LDA gives an ultrathin sheet of ordered InSe0.5S0.5 (space group R3m) (1 layer) (remark: doubtful) an electron affinity of 4.5 eV. LDA gives a film, in (110) orientation, of BaTe (about 10 Å thick, with Ca for the outermost Ba) an electron affinity of 3.4 eV. PBE gives a film, in (001) orientation, of CdO (about 12 Å thick, with Mg for the outermost Cd) an electron affinity of 4.3 eV. Experiment gives GeS (Pnma) an electron affinity of 4.11 eV (photoemission ionisation energy minus band gap). rev-vdW-DF2 gives an ultrathin sheet of orthorhombic GeS (space group Pnma) (2 layers) an electron affinity of 3.7 eV. PBEsol predicts that the (100) surface of SnSiO4 (space group P-421m) (4.5 Å film) has an electron affinity of 5.4 eV. HSE06 predicts that the (11-20) surface of ordered AlP0.5As0.5 (space group R3m) (5.9 Å film) has an electron affinity of 5.0 eV. PBE+rVV10L gives the (100) surface of Ga3As2Sb (space group Imm2) (8.3 Å film) an electron affinity of 4.0 eV. PBE predicts that the (001) surface of scheelite-type ZrSiO4 (8.0 Å film) has an electron affinity of 3.3 eV. PBEsol predicts that the (11-20) surface of Si2CGe (space group P3m1) (6.9 Å film) has an electron affinity of 4.4 eV. B3LYP predicts that the (010) surface of CoP2 (space group P2_1/c) (11.1 Å film) (remark: doubtful: the step to a band edge, which was taken from another method's bands, may not hold here) has an electron affinity of 4.6 eV. Experiment gives GaSe (phase not stated) an electron affinity of 3.35 eV. LDA predicts that a sheet of GaSe (space group P-6m2) (1 layer) has an electron affinity of 4.2 eV. LDA gives the (11-20) surface of CdHgSTe (space group R3m) (4.4 Å film) an electron affinity of 3.9 eV. PBE gives an ultrathin sheet of 3R-MoSe2 (3 layers) (remark: doubtful) an electron affinity of 3.9 eV. HSE06@PBE gives the (10-10) surface of Ga5AlN6 (space group P31m) (9.6 Å film) an electron affinity of 3.6 eV. PBEsol gives the (110) surface of CoNbO4 (space group C2/m) (7.2 Å film) an electron affinity of 5.5 eV. PBE gives the (111) surface of antifluorite K2Te (4.8 Å film) an electron affinity of 1.5 eV.